Simulation summary

Fe7Pt8Ni (space group Cmmm), 16 GPa by LDA (VWN) -> density of states within about 0.4 eV of the Fermi level 0.995 states/eV per atom, spin polarisation near the Fermi level -16.95 %, largest spin moment on one atom 2.741 μB
PtAu (space group Imma) by PBEsol -> density of states within about 0.4 eV of the Fermi level 0.723 states/eV per atom
Nb2ZrMoO8 (space group Pmm2), -1.5% uniaxial strain parallel to [010] by revPBE -> density of states within about 0.4 eV of the Fermi level 0.837 states/eV per atom
Mn2AuZn (space group P4/mmm), -1% uniaxial strain parallel to [110] by PBEsol -> density of states within about 0.4 eV of the Fermi level 0.660 states/eV per atom, largest spin moment on one atom 3.327 μB, energy relative to the unstrained cell 0.504 meV/atom, uniaxial stress, positive in tension -1.149 GPa
Mn2AsCl (space group P4mm) by vdW-DF-cx (remark: doubtful: it relaxed to a cell whose proportions differ from the given one's by over 8%) -> density of states within about 0.4 eV of the Fermi level 0.274 states/eV per atom, largest spin moment on one atom 3.795 μB
Ta2Nb2CuAgAl10 (space group I4/mmm), under biaxial strain of +1% in the (001) plane by PBE (remark: doubtful: the average over energy may be far from the value at the Fermi level itself, and can even change the other way) -> density of states within about 0.4 eV of the Fermi level 0.577 states/eV per atom
ordered GeS1.25Se0.75 (space group P3m1), +2.4% [1-100]/[0001] shear strain by LDA -> density of states within about 0.4 eV of the Fermi level 0.204 states/eV per atom
zeta-Fe2N-type W2C, +2.4% uniaxial strain parallel to [001] by PW91 -> density of states within about 0.4 eV of the Fermi level 0.494 states/eV per atom, energy relative to the unstrained cell 8.546 meV/atom, uniaxial stress, positive in tension 8.970 GPa
VNb2TaO8 (space group Cmm2), under biaxial strain of -0.5% in the (001) plane by PBEsol -> density of states within about 0.4 eV of the Fermi level 0.478 states/eV per atom, spin polarisation near the Fermi level 28.25 %, largest spin moment on one atom 1.944 μB, energy relative to the unstrained cell 0.707 meV/atom, mean in-plane stress, positive in tension -1.718 GPa
TaWMoP3 (space group P3m1) by PBEsol -> density of states within about 0.4 eV of the Fermi level 0.414 states/eV per atom
GeTe (space group P63/mmc) by rVV10 (remark: doubtful) -> density of states within about 0.4 eV of the Fermi level 0.151 states/eV per atom
BaSr2Ta3O9 (space group Cmmm), same cell size and shape as BaSr2Ru3O9 by PBE -> density of states within about 0.4 eV of the Fermi level 0.214 states/eV per atom
LaYB8C4 (space group I4/mmm) by LDA -> density of states within about 0.4 eV of the Fermi level 0.271 states/eV per atom
Sc2Bi2AsCl (space group P3m1) by vdW-DF-cx -> density of states within about 0.4 eV of the Fermi level 0.711 states/eV per atom
WAsBr (space group P3m1) by optB86b-vdW -> density of states within about 0.4 eV of the Fermi level 0.466 states/eV per atom, energy relative to the P63mc order 136.9 meV/atom
orthorhombic Ba2LaCu3O7, under uniaxial strain of -3% in the [001] direction, other dimensions fixed by PBE (remark: doubtful) -> density of states within about 0.4 eV of the Fermi level 0.380 states/eV per atom
NbWV2O8 (space group P2/m), +1.5% uniaxial strain parallel to [100] by PBE -> density of states within about 0.4 eV of the Fermi level 0.491 states/eV per atom, spin polarisation near the Fermi level 68.44 %, largest spin moment on one atom 1.629 μB, energy relative to the unstrained cell 1.128 meV/atom, uniaxial stress, positive in tension 2.362 GPa
EuPb3 (space group P4/mmm), +3.6% [110]/[001] shear strain by PBEsol -> density of states within about 0.4 eV of the Fermi level 1.067 states/eV per atom, largest spin moment on one atom 6.564 μB, energy relative to the unstrained cell 3.257 meV/atom, shear stress 1.034 GPa
ZrTaC2 (space group Pmm2), under biaxial strain of -2.25% in the (001) plane, other dimensions fixed by LAK -> density of states within about 0.4 eV of the Fermi level 0.239 states/eV per atom
ordered Hf0.4Zr0.6Se2 (space group C2/m) by PBEsol (remark: doubtful) -> density of states within about 0.4 eV of the Fermi level 0.339 states/eV per atom
ullmannite (NiSbS), under biaxial strain of +0.8% in the (001) plane by PBE -> density of states within about 0.4 eV of the Fermi level 0.450 states/eV per atom
TaWSe4 (space group C2/m), under biaxial strain of +1.5% in the (100) plane by PBE+D3(BJ) (remark: doubtful) -> density of states within about 0.4 eV of the Fermi level 0.452 states/eV per atom
CoNi4Si10 (space group R-3m), under biaxial strain of -1.2% in the (0001) plane by LDA -> density of states within about 0.4 eV of the Fermi level 0.221 states/eV per atom, energy relative to the unstrained cell 4.166 meV/atom, mean in-plane stress, positive in tension -4.362 GPa
MoReS2Te2 (space group Imm2) by r2SCAN -> density of states within about 0.4 eV of the Fermi level 0.408 states/eV per atom
Fe2CoNi (space group P4mm), +4.5% uniaxial strain along [110] by PBEsol -> density of states within about 0.4 eV of the Fermi level 1.021 states/eV per atom, spin polarisation near the Fermi level -63.07 %, largest spin moment on one atom 2.720 μB, energy relative to the unstrained cell 17.28 meV/atom, uniaxial stress, positive in tension 11.79 GPa
L11 CoPt (space group R-3m), spins alternating (10-11) planes by PBEsol -> density of states within about 0.4 eV of the Fermi level 1.690 states/eV per atom, largest spin moment on one atom 1.550 μB, energy relative to the ferromagnetic start 198.1 meV per Co atom [measured: CoPt (P4/mmm): ordered moment = 1.7 μB (powder, for Co, neutron diffraction)]
TiTaMoAl9 (space group Fmm2) by PBE -> density of states within about 0.4 eV of the Fermi level 0.265 states/eV per atom
W3Mo5N8 (space group P-3m1), at 6 GPa by PBEsol -> density of states within about 0.4 eV of the Fermi level 0.367 states/eV per atom
MnGa4 (space group Im-3m) by LDA (remark: doubtful) -> density of states within about 0.4 eV of the Fermi level 0.455 states/eV per atom
Ta3Al3C5 (space group P63/mmc), 15 GPa by PBEsol -> density of states within about 0.4 eV of the Fermi level 0.236 states/eV per atom
Ge2Si5C5 (space group P3m1), 1 GPa by LDA -> density of states within about 0.4 eV of the Fermi level 0.207 states/eV per atom
Ni2CuSn (space group P3m1) by revPBE -> density of states within about 0.4 eV of the Fermi level 0.604 states/eV per atom